BaCuIn (C2/m) was studied in r2SCAN, where its average volume per atom equals 28.3 Å^3/atom.
Within PBEsol, Nb4GaC2As (P-6m2, #187) is found to have an average volume per atom of 14.1 Å^3/atom.
Within PBEsol+D3(BJ), Zn2Cd2S2SeTe (C2, #5) is found to have an average volume per atom of 24.0 Å^3/atom.
BaPb3 (R-3m, #166) (-1.6% isotropic strain within the (0001) plane) was studied in PBEsol, where its average volume per atom equals 31.7 Å^3/atom.
Within rigid-ion Morse (force field), BaSrSnO4 (Cmc21) (remark: doubtful) is found to have an average volume per atom of 15.7 Å^3/atom.
Within mBEEF, Fe2Si (P-62m, #189) (under an applied pressure of 1.5 GPa) (remark: doubtful: it relaxed to a cell whose proportions differ from the given one's by over 8%) is found to have an average volume per atom of 11.3 Å^3/atom.
NpSn3 (P4/mmm, #123) (+0.5% isotropic strain within the (100) plane) was studied in PBEsol, where its average volume per atom equals 24.0 Å^3/atom. In the lab, unstrained NpSn3 (Pm-3m) shows a volume of 24.77 Å³/atom (diffraction).
Within r2SCAN+rVV10, Pb2SSe (R3m, #160) is found to have an average volume per atom of 28.4 Å^3/atom.
Rb2PbCd2Se4 (C2/m, #12) was studied in PBEsol, where its average volume per atom equals 30.4 Å^3/atom.
Within PBEsol, Nb3SbC (Cmcm, #63) is found to have an average volume per atom of 15.9 Å^3/atom.
ZnSbSe2I (C2/m, #12) was studied in PBEsol, where its average volume per atom equals 25.4 Å^3/atom.
CdGa2 (I4/mmm, #139) was studied in r2SCAN, where its average volume per atom equals 19.3 Å^3/atom.
Within r2SCAN, eta-AuSn4 (Ccce) (+2.4% uniaxial strain along [100]) is found to have an average volume per atom of 25.7 Å^3/atom. As measured, unstrained AuSn4 (Aea2) has a volume of 24.84 Å³/atom (diffraction).
Within rVV10, NaLiV2S4 (P-3m1) is found to have an average volume per atom of 15.8 Å^3/atom.
Nb3Mo2Cu (Cmmm, #65) was studied in MACE-MPA-0 (machine-learned potential), where its average volume per atom equals 16.4 Å^3/atom.
Pt2Te (P63/mmc) was studied in HSE06, where its average volume per atom equals 19.3 Å^3/atom.
RhFe (I41/amd) was studied in MACE-MPA-0 (machine-learned potential), where its average volume per atom equals 13.3 Å^3/atom. Measurements on RhFe (Pm-3m) find a volume of 13.41 Å³/atom (diffraction).
Within optPBE-vdW, La2Ir3CuGa4 (P-4m2, #115) is found to have an average volume per atom of 19.4 Å^3/atom.
MnCu5Al (P4/mmm) was studied in r2SCAN (remark: not the ground state), where its average volume per atom equals 13.5 Å^3/atom.
Pd7PbAs2 (I4/mmm, #139) was studied in r2SCAN-L, where its average volume per atom equals 17.2 Å^3/atom.
PdBr2 (Pa-3, #205) was studied in PET-OMAD-S (machine-learned potential), where its average volume per atom equals 21.6 Å^3/atom. Measurements on PdBr2 (C2/c) find a volume of 27.39 Å³/atom (diffraction).
Within rVV10, C34H26 (P-1) is found to have an average volume per atom of 9.4 Å^3/atom. When it is measured, the volume is 10.18 Å³/atom (293 K, diffraction).
Within r2SCAN, Sn4Hg2S3Te3 (Pm) is found to have an average volume per atom of 29.8 Å^3/atom.
Within r2SCAN, CSi7 (P-4m2, #115) (+1.5% axial strain in the [110] direction) is found to have an average volume per atom of 17.5 Å^3/atom.
TiNbO4 (I-4m2, #119) was studied in PBEsol, where its average volume per atom equals 12.1 Å^3/atom.
Within PBEsol, VRuCoIn (P4mm, #99) is found to have an average volume per atom of 14.0 Å^3/atom.
Within SevenNet-0 (machine-learned potential), Co2CuAl3 (P3m1, #156) is found to have an average volume per atom of 13.5 Å^3/atom.
Ru (Fm-3m) (-0.5% biaxial strain in the (111) plane) was studied in GFN1-xTB (tight binding), where its average volume per atom equals 14.0 Å^3/atom. As measured, unstrained Ru (P63/mmc) has a volume of 13.57 Å³/atom (diffraction).
Sr2Ag2PSb (P-6m2, #187) (under an applied pressure of 1 GPa) was studied in r2SCAN, where its average volume per atom equals 25.6 Å^3/atom.
Cd2Hg3Se2TeS2 (Pm, #6) was studied in PBEsol, where its average volume per atom equals 28.3 Å^3/atom.
KPdF6 (R-3m, #166) (-2.4% axial strain in the [1-100] direction) was studied in PBEsol, where its average volume per atom equals 14.5 Å^3/atom.
Within PET-MAD-S 1.6 (machine-learned potential), Ba4Pt (Pm-3m) is found to have an average volume per atom of 50.7 Å^3/atom.